Simulation summary

Al₂Cr₅C₃ in #166
functional: r²SCAN
net spin moment: 0.0 μB per atom

MgV2O5 in Cmcm
functional: r2SCAN+U (on a learned potential's structures, which DFT didn't relax again where its forces were small, with any size correction from that potential's own relaxations)
interstitial Cu migration barrier along the lowest-energy path: 0.702 eV

HfBa₂O₄ in #139
functional: a learned potential, on slabs that it relaxed and DFT didn't
weighted surface energy ⟨γ⟩ from the Wulff construction (slabs optimised with an ML potential, not with DFT): 0.99 J/m²
surface area share of the dominant form in the equilibrium morphology (slabs relaxed by ML potential, not DFT): 43 %
equilibrium morphology flatness from MLFF-optimised slabs without DFT re-optimisation: 1.51
elongation of the Wulff polyhedron based on surface slabs relaxed by a machine-learned force field instead of DFT: 1
Wulff particle sphericity Ψ (surface slabs relaxed by a machine-learning force field, not DFT): 0.86

SmNa₃Br₆ in #146
functional: r²SCAN
remark: 4f moments left out
net spin moment: 0.0 μB per atom

Pd₂La₂O₅ in #84
functional: HSE06
theoretical energy gap: 2.9 eV

Hf₆N in #163, (11-23) surface plane
functional: r²SCAN
surface energy γ: 2.2 J/m²

CoFe₆₄Si₆₃ in #221
functional: r²SCAN
remark: the magnetic order is undecided
site magnetic moment (max.): 1.73 μB
μ_0M_s: 0.02 T
abs(P(E_F)): 13 %

BeHf₆Sb₂ in #189
functional: PBEsol
surface energy of the most stable facet and termination: 1.48 J/m²
work function Φ for the most stable facet and termination: 4.08 eV

Al₂Pt₂La in #129, (112) surface plane
functional: PBEsol
surface energy γ: 1.3 J/m²

Mg₉Si₅ in #176
functional: r2SCAN+rVV10
shear modulus G: 43 GPa
Young's modulus E: 105 GPa

A15 trichromium silicide
functional: r²SCAN
net spin moment: 0.0 μB per atom

ordered InAs₀.₇₅P₀.₂₅ in #121
functional: r2SCAN+rVV10
cell volume per atom: 27 Å3/atom

Ti2CrRh in P4/mmm, no spin
functional: r²SCAN
formation energy per atom: -0.4 eV atom⁻¹

Zr₇Sr₂O₁₆ in #148
functional: r2SCANh
net spin moment: 0.0 μB per atom

Co₂CeAs₂ in #139
functional: r²SCAN
remark: the magnetic order is undecided
net spin moment: 0.3 μB per atom
experimental value: saturation moment per atom 0.2 μB (single crystal, 2 K, magnetization against field)

CaSrSi in #62
functional: the study of doping limits (r2SCAN, against HSE06's band edges)
E_C − E_F at the n-type doping limit: -0.73 eV
lowest Fermi level attainable by p-type doping, referenced to the VBM: -0.23 eV
doping limit (lesser of n-type and p-type): -0.73 eV

TaMn₂Se₆ in #12
functional: r2SCAN+rVV10
density ρ: 6.44 g cm⁻³
ΔE vs. competing phases: 25 meV/atom
cohesion energy: 4.25 eV atom⁻¹
DOS(E_F): 0.35 per eV per atom

BiGe₄Te₅ in #71
functional: r2SCAN+rVV10
cell volume per atom: 28 Å3/atom

Rh₄Ti in #87, (231) surface plane
functional: r²SCAN
surface energy γ: 2.5 J/m²

Y₂Ge₅ in #59
functional: the RPA on the rivals' mixture (on r2SCAN's orbitals)
RPA energy relative to competing phases: 37 meV/atom

NiMn₂ in #139
functional: r²SCAN
net spin moment: 0.0 μB per atom

AlNb₄C₂ in #194
functional: PBEsol
cell volume per atom: 14 Å3/atom

TiGe₆₄ in #215
functional: r²SCAN
compression modulus: 66 GPa

dilithium tetrachlorozincate in #62, neutral Zn monovacancy (V_{Zn}), under zinc-rich conditions
functional: r2SCAN+rVV10
formation energy E_f: 5.4 eV

Mo₅W₇ in #65
functional: r²SCAN
density ρ: 15.47 g cm⁻³
ΔE vs. competing phases: 7 meV/atom
cohesion energy: 6.99 eV atom⁻¹
DOS(E_F): 0.46 per eV per atom

Ta₄CN in #12
functional: r²SCAN
cell volume per atom: 14 Å3/atom

ordered Mg₀.₇₅Zn₀.₂₅Te in #31
functional: r²SCAN
shear modulus G: 15 GPa
Young's modulus E: 40 GPa

Cr₄InSe₈ in #216
functional: r²SCAN
site magnetic moment (max.): 2.88 μB
μ_0M_s: 0.43 T
abs(P(E_F)): 100 %
energy of the lowest non-ferromagnetic order relative to the ferromagnetic state: 19 meV per magnetic atom

Tl₂SiSe₃ in #2, neutral Se monovacancy (V_{Se})
functional: r2SCAN+rVV10
change in total cell magnetization due to one vacancy: 0.00 μB

Nb3C2 in C2/m, (20-1) surface
functional: r²SCAN
work function: 3.8 eV

BaIn in R-3m
functional: r2SCAN+rVV10
cell volume per atom: 45 Å3/atom

chalcopyrite copper aluminum sulfide, (110) surface plane
functional: r²SCAN
valence band maximum below the vacuum level: 5.7 eV